Computed values

compound & symmetry & system & method & computed direct band gap [eV] & expt. \\
\hline
LiNbRhIn & F-43m & - & PBE0 & 2.089 & - \\
BeHgCdTe3 & Imm2 & - & GAM & 0.362 & - \\
ordered PbCdSe0.5S0.5Te & Pm & - & r2SCAN+rVV10 & 0.521 & - \\
Sr3Ga3Ge2SbO14 & P321 & +3% biaxial strain parallel to (0001) & evGW@r2SCAN & 6.102 & - \\
MgIn2S4 & P-42m & on the lattice of MgIn2Se4 & HSE06 & 2.364 & - \\
CsPb2F5 & I4/mmm & - & WC & 3.550 & - \\
GeSi2 & Imma & -2% biaxial strain in the (001) plane & r²SCAN & 1.196 & - \\
ceria (CeO2) & - & - & HSE06 & 3.652 & smallest direct gap = 3.27 eV (cubic fluorite, powder, UV-vis absorption) \\